Heusler CuAuZn2 by r²SCAN -> formation energy -0.16 eV/atom
TbAlH6 (space group R-3m) by HSE (remark: 4f levels left out) -> theoretical band gap 3.07 eV
ordered InAs0.75P0.25 (space group P-43m) by HSE -> theoretical least direct gap 0.65 eV
LiMoN2 (space group R3m) by r²SCAN -> bulk modulus 166 GPa
Ca2BiF (space group P4/nmm) by r²SCAN -> formation energy -2.04 eV/atom
Pd6Ag3Te (space group P2/m) by r²SCAN -> bulk modulus 140 GPa
ordered Mg0.75Hg0.25O (space group Pm-3m), temperature: 300 by Boltzmann equation in r2SCAN+rVV10 -> mean width of the phonons, as a share of their frequency, at 300 K by the Boltzmann equation in r2SCAN 17.30 %
V3GeC2 (space group P63/mmc) by r²SCAN -> net magnetic moment 0.00 μB/atom
Ti2GaSi3 (space group Amm2) by r²SCAN -> formation energy -0.53 eV/atom
La4Os6O19 (space group I23) by r²SCAN -> volume 12.8 Å³/atom; vs experimental value: volume 12.78 Å³/atom (diffraction)
GdCdSn(10-12) surface (space group P63/mmc) by r²SCAN -> surface energy 1.00 J/m2
Ra2MnTiO5 (space group Ima2) by r2SCAN+U -> largest atomic moment 3.74 μB, magnetisation 0.00 T, lead of parallel spins over the best other order -96 meV per magnetic atom